DFT results

ordered ZnSe0.2Te0.8 (#44)
functional: PBEsol
cell volume per atom: 26.8 A^3/atom

Zn3S2Se (P3m1), -2.4% biaxial strain in the (11-20) plane
functional: PBE
cell volume per atom: 20.7 A^3/atom

InGaS3 (#12)
functional: PBEsol
cell volume per atom: 21.0 A^3/atom

AuInHf2O6 (#123)
functional: PBE
cell volume per atom: 13.5 A^3/atom

ordered In0.25Ga0.75Te (#156)
functional: PBE+D3(BJ)
cell volume per atom: 31.0 A^3/atom

ZnO (zinc(II) oxide), +2.4% uniaxial strain along [0001]
functional: Tersoff (force field)
cell volume per atom: 11.9 A^3/atom
observed: unstrained ZnO (P63mc): volume = 11.90 Å³/atom (293 K, diffraction)

cubic perovskite SrNbO3 (#221)
functional: PBE
cell volume per atom: 13.4 A^3/atom
observed: SrNbO3 (Pnma): volume = 13.07 Å³/atom (diffraction)

InPtZn (#74), -2.4% uniaxial strain along [001]
functional: PET-OMat-S (machine-learned potential)
cell volume per atom: 17.8 A^3/atom

ordered Zr0.75Hf0.25O2 (#25)
functional: MACE-MPA-0 (machine-learned potential)
cell volume per atom: 11.7 A^3/atom

CaAgAs (P63/mmc)
functional: r2SCAN
cell volume per atom: 22.4 A^3/atom
observed: CaAgAs (P-62m): volume = 21.32 Å³/atom (diffraction)

Ta3AlC2 MAX phase
functional: SevenNet-l3i5 (machine-learned potential)
cell volume per atom: 13.4 A^3/atom
observed: volume = 13.18 Å³/atom (293 K, diffraction)

Zn4Se3S (P-43m)
functional: PET-OMat-S (machine-learned potential)
cell volume per atom: 22.7 A^3/atom